karrooite (MgTi2O5) in Cmcm, N on O's site, site 8f at 0 0.31 0.06 by r2SCAN with HSE06 band edges -> spectral width of the emission at T = 300 K (e⁻ capture, initial q = 0) 0.71 eV
skutterudite iridium triphosphide by r2SCAN -> ΔHf -0.75 eV atom⁻¹
bixbyite scandium sesquioxide, interstitial Cl (Cl_i) diffusion, 1- charge state by r2SCAN (remark: In r2SCAN a form with the displaced host atom further from the guest, or the host further rearranged, lies up to 0.6 eV below the lowest compact form) -> migration barrier for 3D diffusion 1.77 eV
LiFe6Ge4 in R-3m, (01-12) surface, ending in Li over Fe by r2SCAN -> work function 3.80 eV
Ca2GeIr2(001) in C2/c, #15, a half layer of Ge termination above Ca by r2SCAN -> work function 3.02 eV
ZnGa2SiAs4 in I-42m, (110) surface, ending in Ga2As2 over ZnSiAs2, from the bulk band edges by HSE06 -> EA 3.66 eV
α-BaCu2Se2, point defect Cu_Ba by HSE06 -> E(0/-) - E_VBM 0.03 eV, E_CBM - E(0/-) 1.66 eV, E(-/3-) - E_VBM 1.63 eV, E_CBM - E(-/3-) 0.06 eV
alpha-germanium(II) telluride in R3m, #160, point defect Ni_Ge by r2SCAN+rVV10 with HSE06 band edges -> E(0/2-) - E_VBM 0.22 eV, E_CBM - E(0/2-) 0.51 eV
ordered GeTe0.875Se0.125 in R3m, #160, point defect Te_Ge, site 3a at 0 0 0.5 by r2SCAN+rVV10 with HSE06 band edges (remark: further charges may be stable) -> N_unpaired (q = +1) 1, N_unpaired (q = -2) 0.00
Ba8IrPtAu2 in P2/m, (010) surface, ending in half a plane of Ba2Pt over Ba2Au by r2SCAN -> work function 2.19 eV
Bi4Hg3Sb2(011) in P-1, #2, a half layer of Hg termination above Bi2Sb, pattern: 2 of 2 that end so by r2SCAN+rVV10 -> surface formation energy 0.44 J/m²
CuSnSbS4 in Imma, (101) surface, ending in half a plane of Sb over Cu by r2SCAN -> out-of-plane displacement of outer antimony atoms (positive away from the slab centre) -0.19 Å
AgCsNpS3 in Cmcm, #63, neutral point defect Vac_Cs, Cs-rich by r2SCAN+rVV10 -> E_f 3.95 eV
F6HoNaRb2 in I4/m, #87, point defect Vac_Rb by r2SCAN with HSE06 band edges (remark: further charges may be stable; 4f levels left out) -> E(0/-) - E_VBM 2.50 eV, E_CBM - E(0/-) 6.39 eV
C6FeKN3O3 in R-3, #148 by r2SCAN+rVV10 -> mean atomic volume 17.1 A^3/atom [lab value: volume 18.49 Å³/atom (293 K, diffraction)]
ordered CdTe0.5Se0.5 in P-4m2, #115, point defect Vac_Te by DD-RSH-CAM (remark: further charges may be stable) -> E(2+/0) - E_VBM 1.14 eV, E_CBM - E(2+/0) 0.63 eV
disilver telluride (Ag2Te) in P-3m1, #164 by r2SCAN+rVV10 -> exfoliation energy 23.6 meV Å⁻², energy of exfoliation 75 meV per atom, ionisation energy I of the free-standing layer 4.83 eV, electron affinity (EA) of a single layer 4.11 eV
ZrO2 in P42/nmc, Si on O's site by r2SCAN with HSE06 band edges (remark: further charges may be stable) -> E(4+/2-) - E_VBM 4.53 eV, E_CBM - E(4+/2-) 1.18 eV
ZnSb2O4 in P42/mbc, neutral Sb vacancy, Sb-rich by r2SCAN -> formation energy before geometry optimization 8.14 eV, change in total magnetic moment 1 μ_B
Ba4FeRuO8 in Cmmm, (010) surface, ending in Ba2O2 over FeRuO4, from the bulk band edges by r2SCAN+U -> EA 1.85 eV
ZnAs2 in P21/c by r2SCAN -> mean atomic volume 23.2 A^3/atom [lab value: volume 23.29 Å³/atom (diffraction)]
strontium dioxide (SrO2) in C2/c, #15, self-trapped hole (STH) by r2SCAN -> self-trapping energy 1.18 eV, trap level above the valence band edge 2.57 eV, structural distortion energy ΔE_dist 1.39 eV, hopping activation energy Ea 0.40 eV
Gd2Ti0.5Sn1.5O7 in Fd-3m, #227, chemically disordered alloy by r2SCAN -> enthalpy of mixing 4.2 meV per atom, alloy interaction parameter 0.123 eV per shared site, net magnetic spin moment μ_spin 0.00 μB/atom, calculated density 7.41 g/cc, unit-cell volume increase over the Vegard value 0.0 %
Cu2CdSiSeS3 in Cm, Mg on Cu's site, in the growth that favours it most by r2SCAN with HSE06 band edges -> defect formation energy at mid-gap 0.82 eV
baddeleyite-type hafnium(IV) oxide, Al_Hf–La_Hf complex by HSE06 (remark: the host may rearrange around Al_Hf–La_Hf(0)) -> E(0/2-) - E_VBM 1.63 eV, E_CBM - E(0/2-) 4.06 eV
B6GaO18ScSr6(31-42) in R-3, #148, 2 O termination above Sr2B3O4, from the bulk band edges by HSE06 -> EA 0.11 eV
ordered Ge0.5Si0.5O2 in P3121, #152 by r2SCAN -> energy above the convex hull 41 meV per atom, cohesive energy (E_coh) 5.70 eV atom⁻¹, calculated density 3.50 g/cc
beta-La2O6W in P212121, #19, point defect O_i by HSE06 -> E(2+/0) - E_VBM 1.32 eV, E_CBM - E(2+/0) 3.42 eV, E(0/2-) - E_VBM 2.55 eV, E_CBM - E(0/2-) 2.20 eV
CoGaU(10-10) in P-62m, #189, Ga termination above Co and, on the other side, CoGaU termination above Ga by r2SCAN -> avg. surface energy γs 1.68 J/m², directionally averaged mean tensile surface stress f 1.1 N/m
C in Fd-3m, Be on C's site next to interstitial C by r2SCAN (remark: Be_C–C_i(+2) has rearranged away from the named sites; Be_C–C_i(0) has rearranged away from the named sites) -> E(2+/0) - E_VBM 2.28 eV
Li5O6Re in C2/m, #12, point defect Tb_Li, site 4g at 0 0.32 0 by r2SCAN with HSE06 band edges (remark: further charges may be stable; 4f levels left out) -> E(2+/+) - E_VBM 2.49 eV, E_CBM - E(2+/+) 1.11 eV
CaAuGa6 in P4/mmm, (101) surface, ending in half a plane of Ca over Ga by r2SCAN -> surface formation energy 0.77 J/m²